triclinic C10H12O3 [P-1, No. 2] by r²SCAN+rVV10 => cell volume per atom 8.7 Å^3/atom
C18H34CoN4O14 [P-1] by r²SCAN+rVV10 => cell volume per atom 8.7 Å^3/atom
Ag2IrF6 [P42/mnm] by DFT (r2SCAN) => cell volume per atom 15.7 Å^3/atom
Zr3NiPt2ZnAl2 [Amm2] by DFT (r2SCAN) => cell volume per atom 17.0 Å^3/atom
monoclinic CoZn13 [C2/m, No. 12] by DFT (r2SCAN) => cell volume per atom 13.8 Å^3/atom; vs measured: volume = 14.32 Å³/atom (diffraction)
triclinic C10H24CuN4O14 [P-1, No. 2] by r²SCAN+rVV10 => cell volume per atom 8.4 Å^3/atom
NaYPuBr6 [P-31c] by r²SCAN+rVV10 => cell volume per atom 32.7 Å^3/atom
hexagonal MnPdSi [P-62m, No. 189] by DFT (r2SCAN) => cell volume per atom 14.3 Å^3/atom
tetragonal Sr2Mn2CuAs2O2 [I-4m2, No. 119] by DFT (r2SCAN) => cell volume per atom 17.0 Å^3/atom
CsNaZrTe3 [Cmcm] by r²SCAN+rVV10 => cell volume per atom 40.0 Å^3/atom
MgRhAl2 [Cmcm] by DFT (r2SCAN) => cell volume per atom 16.7 Å^3/atom
triclinic C26H22N6 [P-1, No. 2] by r²SCAN+rVV10 => cell volume per atom 8.9 Å^3/atom